{"formula": "SnSi₂Ge₃(100) slab", "sg": "I-4m2, tetragonal", "case": "8.1 Å film, hydrogen-capped", "xc": "HSE06@PBE", "calculated band gap Eg [eV]": 1.47}
{"formula": "HgSbSe₂S", "case": "atomically thin sheet", "xc": "DFT-PBEsol", "calculated band gap Eg [eV]": 0.76}
{"formula": "YSc₃AlN₅", "sg": "Cm, monoclinic", "xc": "DFT (r2SCAN)", "calculated band gap Eg [eV]": 0.63}
{"formula": "Ta2W", "sg": "Fmmm", "case": "(100) surface, 4.8 Å film", "xc": "DFT (LDA)", "calculated band gap Eg [eV]": 0.00}
{"formula": "Zn₂TeSe", "sg": "P-4m2, tetragonal", "xc": "B3PW91", "calculated band gap Eg [eV]": 2.06, "experimental value": "ZnSe0.5Te0.5 (alloy, F-43m): band gap 2.12 eV"}
{"formula": "alpha-quartz GeO2", "sg": "P3221", "xc": "PBE+D3", "calculated band gap Eg [eV]": 3.24, "experimental value": "band gap 6.6 eV (hexagonal, quartz type)"}
{"formula": "Sn₂SSe₃", "sg": "P-3m1, trigonal", "case": "atomically thin sheet, 1 layer", "xc": "PBE+D3(BJ)", "calculated band gap Eg [eV]": 0.77}
{"formula": "HfSnS₂Se₂", "sg": "P2/m, monoclinic", "case": "atomically thin sheet, 3 layers", "xc": "r2SCAN+rVV10", "calculated band gap Eg [eV]": 0.00}
{"formula": "PbCdSSe", "sg": "P3m1", "xc": "HSE06@PBE", "calculated band gap Eg [eV]": 1.03}
{"formula": "vacancy-ordered double perovskite Cs₂SnCl₆(111) slab", "sg": "Fm-3m, cubic", "case": "6.0 Å film", "xc": "DFT-PBEsol", "calculated band gap Eg [eV]": 2.94, "experimental value": "bulk Cs2SnCl6 (Fm-3m): optical gap 4.66 eV (diffuse reflectance)"}
{"formula": "GaAlN₂(11-20) slab", "sg": "P3m1, trigonal", "case": "4.8 Å film", "xc": "PBEsol+D3(BJ)", "calculated band gap Eg [eV]": 1.55}
{"formula": "AlInO₃", "sg": "P6₃/mmc, hexagonal", "xc": "HSE06@PBE", "calculated band gap Eg [eV]": 4.01}